PBE+D4 gives trigonal ordered Cd0.5Zn0.5S(11-20) surface in P3m1 (film thickness 7.9 Å) an E_vac − E_VBM of 6.1 eV. rev-vdW-DF2 predicts that a sheet of rhombohedral SnSb2Se2Te2 in R3m (1 layer thick) (remark: doubtful) has an E_vac − E_VBM of 4.7 eV. Stillinger-Weber (force field) predicts that orthorhombic Hg2Zn3SeTe4 in Imm2 has a volume per atom of 29 Å^3/atom. DFT-r2SCAN predicts that monoclinic Ni3Te2 in P2_1/m (remark: doubtful: it includes the strain energy of another functional's geometry) has a formation energy of -0.1 eV atom⁻¹. r2SCAN+D3(BJ)-ATM gives the point defect V(Ti)^{0} in a sheet of TiSTe (in-plane strain ε_xx = ε_yy = +3%, 36 atoms per cell, elemental reference states) (remark: doubtful: it includes the strain energy of another functional's geometry) an energy of formation of 4.3 eV. DFT (LDA) predicts that tetragonal ordered Sn0.5Si0.5C in P-4m2 (remark: doubtful: it includes the strain energy of another functional's geometry) has an energy of mixing ΔE_mix (reference states: SiC and SnC, both in space group F-43m) of 97.63 meV atom⁻¹. DFT-PBE gives a (100)-oriented surface of tetragonal gallium antimonide (GaSb) in I-4m2 (film thickness 16.4 Å) an E_vac − E_F of 4.2 eV. Experimentally, GaSb (F-43m) has a work function of 4 eV (single crystal, (100) face, p-type). PW91 predicts that a (10-10) film of Fe2Ni (about 10 Å thick ({211} on the underlying cubic axes), with Ru for the outermost Fe) has a density of states within about 0.2 eV of the Fermi energy of 1.264 states/eV per atom, a spin polarization near the Fermi level of -25.47 % and a maximum spin magnetic moment on a single atom of 2.615 μ_B. DFT-PBEsol predicts that orthorhombic ordered CuHg0.5Zn0.5(110) surface in Pmmm (film thickness 8.6 Å) has a density of states within about 0.2 eV of the Fermi energy of 0.344 states/eV per atom. PW91 predicts that B2 YZn has a density of states within about 0.4 eV of the Fermi energy of 0.915 states/eV per atom. DFT-PBE predicts that the (001) surface of rock-salt AgCl in Fm-3m (14.0 Å film) has a specific surface energy of 0.1 J m-2. EAM (force field) gives Fe2Co5 in C2/m a volume per atom of 11 Å^3/atom. PET-OMat-S (machine-learned potential) gives orthorhombic Fe2CoCu in Pmmm a bulk modulus of 146 GPa. PBE0@PBE gives the point defect V(B)^{0} (site 2 of 2) in monoclinic Al2B3N5 in C2 (periodic cell with 30 atoms) a theoretical widest band gap in the vicinity of the Fermi level of 2.170 eV, a theoretical energy of the lowest unoccupied state relative to the highest occupied state of 2.098 eV, a total magnetic moment per cell of 3 μ_B and a maximum spin magnetic moment on a single atom of 0.234 μ_B. DFT-PBEsol gives cubic Sc4AlRu3 in Im-3m a longitudinal sound velocity v_l (polycrystalline) of 5.837 km/s, an isotropic aggregate V_S of 3.083 km/s and a Debye temperature from elastic constants of 402.9 K. DFT-HSE06 predicts that monoclinic ordered Sn0.25Ge0.75Te(010) surface in Cm (film thickness 4.2 Å) has a theoretical lowest direct band-gap energy E_dir of 0.888 eV. DFT-PBE gives Ba2ZrTiO6 in Fm-3m a theoretical VBM–CBM gap of 2.3 eV. When Ba2ZrTiO6 (alloy, Pm-3m) is measured, the band gap is 3.3 eV (diffuse reflectance). DFT-PBE predicts that trigonal Al3Sb2As(11-20) surface in P3m1 (film thickness 6.4 Å) has an average nearest-neighbor distance ⟨d_NN⟩ of 2.580 angstrom, a film thickness t from the outermost nuclear positions of 4.979 angstrom and a minimum atomic pair distance r_min of 2.452 angstrom. DFT-r2SCAN gives TiPtSiGe in Pmn21 a density of states within about 0.2 eV of the Fermi energy of 0.367 states/eV per atom. optB88-vdW predicts that the point defect V(Si)^{0} (site 3 of 4) in triclinic Si8CGe7 in P1 (32-atom supercell, elemental reference states) (remark: doubtful: it includes the strain energy of another functional's geometry) has an energy of formation of 2.2 eV. DFT-PBE gives orthorhombic Ti5CN4(010) surface in Immm (film thickness 6.4 Å) an average nearest-neighbor distance ⟨d_NN⟩ of 2.069 angstrom, a film thickness t from the outermost nuclear positions of 4.397 angstrom and a minimum atomic pair distance r_min of 1.991 angstrom. SevenNet-0 (machine-learned potential) gives monoclinic HfSnO4(100) surface in C2/m (film thickness 10.5 Å) a specific surface energy of 1.2 J m-2. vdW-DF gives monoclinic ordered Mg0.8Zn0.2O in C2/m a theoretical widest band gap in the vicinity of the Fermi level of 3.861 eV and a theoretical energy of the lowest unoccupied state relative to the highest occupied state of 3.861 eV. MACE-MPA-0 (machine-learned potential) gives triclinic Li4H4SeSO10 in P1 a Hill-averaged shear modulus G_H of 17.76 GPa, an aggregate Young's modulus Y (VRH) of 45.00 GPa, a largest normal-mode wavenumber at the simulation cell's Brillouin-zone center of 3538 cm⁻¹, an energy of mixing ΔE_mix (reference states: Li2H2SeO5 and Li2H2SO5, both in space group P21) of 0.552 meV atom⁻¹, a Hill-averaged Poisson ratio of 0.266 and a longitudinal sound velocity v_l (polycrystalline) of 5.065 km/s. HSE06@PBE gives a sheet of GeP in C2/m (2 layers) an electron affinity χ of 3.9 eV. DFT-PBEsol predicts that the point defect N(S) in zinc-blende cadmium sulphide (1 of 16 replaced) has a unit-cell edge length a of 5.780 angstrom, a ⟨d⟩ from the doped site to its 4 NNs of 2.165 angstrom and a change in cell volume per atom of -2.922 %. DFT (LDA) gives a (10-10)-oriented surface of hexagonal zirconium monosulfide (ZrS) in P6_3/mmc (film thickness 5.8 Å) (remark: doubtful) a density of states within about 0.2 eV of the Fermi energy of 0.480 states/eV per atom. r2SCAN+D3(BJ) gives demicheleite-(Br) (bismuth sulfide bromide) a unit-cell edge length a of 8.236 angstrom, a unit-cell edge length b of 4.059 angstrom and a lattice parameter c of 9.857 angstrom. In experiments on it, a = 8.02, b = 4.01, c = 9.7 Å (diffraction, on the paper's own axes). DFT-PBE gives the (11-20) surface of Al2O3 in R-3 (4.8 Å film) an electron affinity χ of 3.6 eV. In experiments on Al2O3 (phase not stated), the electron affinity is 1.92 eV. rVV10 gives trigonal ordered SnSe0.25S1.75 in P3m1 a formation energy of -0.5 eV atom⁻¹. DFT-PBEsol predicts that orthorhombic PtNiSi2(100) surface in Pmn2_1 (film thickness 7.0 Å) has a density of states within about 0.2 eV of the Fermi energy of 0.428 states/eV per atom. DFT-PBEsol predicts that a (100) film of hafnia (HfO2) (t ≈ 7 Å, outermost O atoms replaced with Se) has an average nearest-neighbor distance ⟨d_NN⟩ of 2.175 angstrom, a height difference Δz between the highest and lowest atoms of 7.790 angstrom and a distance from a substituted site to the nearest host atom in the film of 2.651 angstrom.